HSE06@PBE run on Cs2Ge3I9Rb in P-3m1 finished: calculated bandgap = 1.01 eV
PBE+D3 run on Ba2HgO4Zn in P4/mmm finished: calculated bandgap = 0.00 eV
GLLB-SC run on Cd2MgS3 in P3m1, +3.6% equibiaxial strain in (0001) finished: calculated bandgap = 2.84 eV
DFT-PBEsol run on ordered Zr0.5Ti0.5Si2 in F222 finished: calculated bandgap = 0.00 eV
DFT-HSE06 run on ordered Hf0.25Ti0.75O2 in Cm finished: calculated bandgap = 3.45 eV
PBE+D4 run on AlGa2N3 in P63mc finished: calculated bandgap = 2.51 eV; vs experiment: AlGa2N3 (alloy, P63mc): band gap = 4.09 eV (film, photoluminescence peak)
DFT-HSE06 run on ordered WS1.25Se0.75 in Pm, Pm ordering, 45% unlike pairs finished: calculated bandgap = 1.38 eV
HSE06@PBE run on ordered CdSe0.5Te0.5 in P-4m2 finished: calculated bandgap = 1.24 eV
rev-vdW-DF2 run on Al6Cu2NiRu3 in Cmmm, [010] axis strained uniaxially by -3.6% finished: calculated bandgap = 0.00 eV
RPBE run on ordered NbP0.5As0.5 in P-6m2 finished: calculated bandgap = 0.00 eV
GW (G0W0@PBEsol) run on AlSb (aluminum antimonide) finished: calculated bandgap = 1.74 eV; vs experiment: band gap = 1.58 eV (indirect)
GW (G0W0@PBEsol) run on ordered Hf0.5Zr0.5O2 in P-4m2, [110], [001] shear strain component = +2.25% finished: calculated bandgap = 5.96 eV
DFT-PBE run on AsBi4BrO4 in C2/m, [100] axis strained uniaxially by -2% (remark: doubtful: the gap is so narrow that the bands may be crossed or inverted) finished: calculated bandgap = 0.12 eV
PBE0@PBE run on Mg2ZnO3 in I4/mmm, +0.8% biaxial strain in the (001) plane finished: calculated bandgap = 5.04 eV
DFT-HSE06 run on Bi2O2Se (bismuth oxyselenide) in I4/mmm finished: calculated bandgap = 1.00 eV
LAK run on AuPb4 in Ccce, [100], [001] shear strain component = +4.5% finished: calculated bandgap = 0.00 eV